optB88-vdW gives C1 S2 Ti2 in #139 (remark: doubtful) a density of states within about 0.2 eV of the Fermi level of 0.247 states/eV per atom.
PET-OMat-S (machine-learned potential) predicts that Ca2Cu in Pnma (+3.6% uniaxial strain along [100]) has an energy relative to the unstrained cell of 3.158 meV/atom and a uniaxial stress, positive in tension of 0.923 GPa.
MACE-MPA-0 (machine-learned potential) predicts that high cristobalite (SiO₂) has a volume of 17.3 Å³/atom. In the lab, it shows a volume of 15.04 Å³/atom (diffraction).
PBEsol predicts that ordered Ga₀.₁₂₅Al₀.₈₇₅P in #6 (+2% [010] uniaxial strain) (remark: without LO-TO splitting) has a highest zone-center phonon frequency of 429 cm-1.
PBE+U predicts that EuAl2GeSn in Pnma has a lattice constant a of 10.21 Å, a lattice constant b of 4.401 Å and a lattice constant c of 11.32 Å.
PBE predicts that KLiH2O2 in Pm (-3% biaxial strain in the (100) plane, other dimensions held) has a mean distance to the nearest neighbour of 1.395 Å, a shortest distance from H to its first shell of neighbours of 0.969 Å and a longest distance from H to its first shell of neighbours of 0.973 Å.
SevenNet-l3i5 (machine-learned potential) gives C2 Cr1 Ta1 in #166 a volume of 9.9 Å³/atom.
r2SCAN gives ZrHf3Si4 in Pm (+2.4% biaxial strain in the (001) plane) a density of states within about 0.2 eV of the Fermi level of 0.225 states/eV per atom.
PBEsol predicts that C1 Nb1 Si1 Zr1 in #160 (same cell size and shape as TiNbCSi) has a density of states within about 0.2 eV of the Fermi level of 0.585 states/eV per atom and a mean Fermi velocity of 4.243 10⁵ m/s.
PBEsol predicts that a two-dimensional crystal of ordered GeS₀.₅Se₀.₅ has a mean distance to the nearest neighbour of 2.444 Å, a height between the outermost atoms of 2.494 Å, a lattice constant a of 3.850 Å, a lattice constant b of 4.036 Å and a mean distance from the Ge site to its first shell of neighbours of 2.644 Å.
PBE gives Pt1 Ru3 in #166 (-1.5% [11̄00] uniaxial strain) a theoretical band gap of 0.00 eV.
PBEsol predicts that Mo2 N4 Ta1 W1 in #156 (-1% [0001] uniaxial strain) has a mean transverse strain of 0.249 %.